First-principles data

ilmenite-type MnSnO3; HSE03; computed smallest direct gap: 2.177 eV; largest spin moment on one atom: 4.570 μB
stannite Cu2CdSnSe4, -2.4% biaxial strain in the (001) plane; PET-OMAD-S (machine-learned potential); volume: 23.6 Å³/atom; vs experiment: unstrained Cu2CdSnSe4 (I-42m): volume = 24.26 Å³/atom (diffraction)
AuSn2 [Fm-3m]; MACE-MPA-0 (machine-learned potential); shear modulus (Hill average): 13.52 GPa; Young's modulus (Hill average): 38.05 GPa; elastic constant C11: 95.79 GPa; elastic constant C12: 53.95 GPa; elastic constant C44: 10.03 GPa; vs experiment: AuSn2 (Pbca): Young's modulus = 103 GPa (nanoindentation)
AgBiCl4, isolated sheet, +4% uniaxial strain along a shortest lattice vector, other dimensions held; PBE; energy relative to the unstrained cell: 6.423 meV/atom; uniaxial stress, positive in tension: 0.967 N/m